Computed values

Calculations on SrIn in Pm-3m with DFT (PBEsol) yield an electronic DOS in a window of about ±0.2 eV centered on the Fermi energy of 0.571 states/eV per atom and a mean Fermi speed of 7.498 10⁵ m/s.

With r2SCANh, we obtain for Sn3N4 in P63/m (at 20 GPa, started as P63/m) a calculated band gap E_g of 2.0 eV. Experimentally, Sn3N4 (γ, spinel, Fd-3m) at ambient pressure has a band gap of 1.55 eV.

Calculations on GaNbSe2Te2 in P-6m2 with r2SCAN+D3(BJ) yield a calculated band gap E_g of 0.0 eV.

With GFN1-xTB (tight binding), we obtain for NbTi3O8 in P2/m (+0.5% biaxial strain in the (010) plane) an electronic DOS in a window of about ±0.4 eV centered on the Fermi energy of 0.327 states/eV per atom, a strain energy per atom of 0.268 meV atom⁻¹ and a ⟨σ_∥⟩ (tension positive) of 1.065 GPa.

Calculations on TaNbP2 in P4/mmm with PET-OMat-S (machine-learned potential) yield a Hill-averaged shear modulus G_H of 73.08 GPa, a Hill Young's modulus E_H of 192.6 GPa, a C11 of 268.9 GPa, a C12 of 184.9 GPa, a C13 of 74.15 GPa and a C33 of 382.8 GPa.

Calculations on In2AsSb in R3m with DFT (PBEsol) yield a cell volume per atom of 31 A^3/atom.

With DFT (PBEsol), we obtain for Si in C2/m (+3.6% uniaxial strain along [100]) (remark: without LO-TO splitting) a highest Γ-point phonon frequency of 525 1/cm. As measured, unstrained Si (diamond cubic, Fd-3m) has a highest zone-centre phonon of 520 cm⁻¹ (single crystal, micro-Raman).

With GLLB-SC, we obtain for InGa5N6 in Cm a m_e* of 0.16 m₀.

Calculations on α-GaAsO4 in P3121 with PBE0@PBE yield a calculated E_g^dir of 5.683 eV.

Calculations on CdZnO2 in P3m1 with MS2 (remark: doubtful: the gap is so narrow that the bands may be crossed or inverted) yield a calculated E_g^dir of 0.042 eV.

Calculations on Ru2PtNiGe4 in Pm with MACE-MPA-0 (machine-learned potential) (remark: without LO-TO splitting) yield a highest Γ-point phonon frequency of 255 1/cm.

Calculations on BiSbSe3 in Immm with DFT (r2SCAN) yield a calculated density of 6.827 g/cm³, an average nearest-neighbor distance ⟨d_NN⟩ of 2.864 Å, an a-axis length of 4.114 Å, a unit-cell edge length b of 6.033 Å, a c-axis lattice parameter of 22.25 Å and a mean Se-site bond distance (CN = 6) of 3.044 Å.

With DFT (PBEsol), we obtain for Fe2Co3PtNi6 in Pm an a-axis length of 4.989 Å, a unit-cell edge length b of 3.513 Å, a c-axis lattice parameter of 7.885 Å, a calculated density of 10.55 g/cm³, an average nearest-neighbor distance ⟨d_NN⟩ of 2.443 Å and a ∠(a, c) of the conventional cell of 107.9 °.

With TPSS, we obtain for HfVTi2O8 in Cmmm (on the lattice of HfNbTi2O8) (remark: doubtful) an electronic DOS in a window of about ±0.4 eV centered on the Fermi energy of 0.244 states/eV per atom and a near-E_F spin polarization of 96.82 %.

Calculations on Zn2InAl3O8 in Cm with revPBE yield a calculated band gap E_g of 2.3 eV.

Calculations on a two-dimensional (2D) nanosheet of FeI2 (-1% uniaxial strain along a shortest lattice vector) with SevenNet-l3i5 (machine-learned potential) yield a strain energy per atom of 3.268 meV atom⁻¹ and an in-plane uniaxial stress (+ tensile, − compressive) of -0.772 N/m.